CdVO₃ in Cmcm, #63 (unrelaxed symmetry: Cmcm) was studied in LDA+U, where its mean atomic volume equals 15.6 Å3/atom. In the lab, CdVO3 (Pnma) shows a volume of 13.39 Å³/atom (diffraction).
Within MEAM (force field), Co₅Cu in P-6m2, #187 (-1.5% isotropic strain within the (0001) plane) is found to have a mean atomic volume of 11.0 Å3/atom.
Within PET-OMAD-S+D3(BJ) (machine-learned potential), Hf₂ZrS₆ in C2/m, #12 is found to have a mean atomic volume of 20.3 Å3/atom.
Ba₂NbSnSe₆ in P4/mmm, #123 was studied in GGA-PBE, where its mean atomic volume equals 30.2 Å3/atom.
HfPdSi in Pnma, #62 (under an applied pressure of 10 GPa) was studied in GGA-PBE, where its mean atomic volume equals 15.4 Å3/atom. When HfPdSi (Pnma) at ambient pressure is measured, the volume is 16.05 Å³/atom (diffraction).
calcite-type FeBO₃ in R-3c, #167 was studied in GGA-PBEsol, where its mean atomic volume equals 8.8 Å3/atom. In the lab, it shows a volume of 8.95 Å³/atom (diffraction).
ordered Cs₃Cd₀.₅Zn₀.₅Br₅ in I-42m, #121 (+1% isotropic strain within the (001) plane) was studied in GGA-PBE, where its mean atomic volume equals 43.3 Å3/atom.
TaWTe₄ in P-6m2, #187 (-1% isotropic strain within the (0001) plane) was studied in rev-vdW-DF2, where its mean atomic volume equals 25.8 Å3/atom.
NiTi in P2₁/m, #11 (-4.5% isotropic strain within the (010) plane) was studied in rev-vdW-DF2, where its mean atomic volume equals 13.1 Å3/atom. Experiment gives unstrained NiTi (P21/m) a volume of 13.73 Å³/atom (diffraction).
A15 Cr₃Si was studied in r²SCAN, where its mean atomic volume equals 11.2 Å3/atom. When it is measured, the volume is 11.81 Å³/atom (diffraction).
Within GGA-PBEsol, ordered MgSn₀.₅Si₀.₅O₃ in R3, #146 (+1.5% [0001] uniaxial strain) is found to have a mean atomic volume of 10.1 Å3/atom.
Within PET-OMat-S (machine-learned potential), ordered Zr₀.₅Ti₀.₅Si in Pmmm, #47 (under an applied pressure of 2 GPa) is found to have a mean atomic volume of 16.2 Å3/atom.
ordered Ge₀.₇₅Si₀.₂₅ in P3m1, #156 (-4.5% isotropic strain within the (0001) plane) was studied in Tersoff (force field), where its mean atomic volume equals 20.5 Å3/atom.
Within PBE+D3(BJ), GeF₄ in I4/mmm, #139 is found to have a mean atomic volume of 12.7 Å3/atom. In experiments on GeF4 (I-43m), the volume is 16.50 Å³/atom (diffraction).
Li₃Cd in Fm-3m, #225 was studied in PET-OMat-S (machine-learned potential), where its mean atomic volume equals 18.3 Å3/atom.
BiPd in P2₁/c, #14 was studied in r²SCAN, where its mean atomic volume equals 21.5 Å3/atom. When BiPd (P63/mmc) is measured, the volume is 22.04 Å³/atom (diffraction).
CdPbZr₂S₆ in Pmm2, #25 was studied in GGA-PBEsol, where its mean atomic volume equals 25.6 Å3/atom.
Cs₂ZrPAs in Immm, #71 was studied in SevenNet-l3i5 (machine-learned potential) (remark: doubtful: it relaxed to a cell whose proportions differ from the given one's by over 8%), where its mean atomic volume equals 44.2 Å3/atom.
NbZr₃O₈ in P-4m2, #115 (under an applied pressure of 1.5 GPa) was studied in SevenNet-0 (machine-learned potential), where its mean atomic volume equals 11.5 Å3/atom.
Within r²SCAN, Zr3TiO6Se2 in Pm (at 6 GPa) is found to have a mean atomic volume of 14.3 Å3/atom.
YSc₂P₃ in P4/mmm, #123 was studied in LDA, where its mean atomic volume equals 19.0 Å3/atom.
TaWS₄ in P-6m2, #187 was studied in PBE+D3(BJ), where its mean atomic volume equals 18.1 Å3/atom.
Pb in Im-3m was studied in MEAM (force field), where its mean atomic volume equals 27.7 Å3/atom. Experiment gives Pb (Fm-3m) a volume of 30.33 Å³/atom (diffraction).
orthorhombic MgSiN₂ (+1% [100] uniaxial strain) was studied in SevenNet-0 (machine-learned potential), where its mean atomic volume equals 10.9 Å3/atom.